{"compound": "Pd₅HgSe", "space_group": "P4/mmm", "method": "r²SCAN", "calculated density [g cm⁻³]": 11.62, "decomposition energy (negative if stable) [meV per atom]": -18, "atomization energy per atom [eV/atom]": 3.59, "D(EF) [per eV per atom]": 0.33}
{"compound": "Tl2Sb2TeSe3", "space_group": "Cm", "method": "HSE06", "calculated smallest direct gap [eV]": 0.34}
{"compound": "SmBiB2O6", "space_group": "P-1", "method": "r²SCAN", "remark": "4f levels left out", "calculated Eg [eV]": 4.21}
{"compound": "B20 AuBe", "method": "linear response in PBEsol", "electron-phonon coupling constant λ": 0.60, "experiment": "electron–phonon coupling constant 0.54 (cubic FeSi-type B20, by McMillan's formula, specific heat and McMillan inversion)"}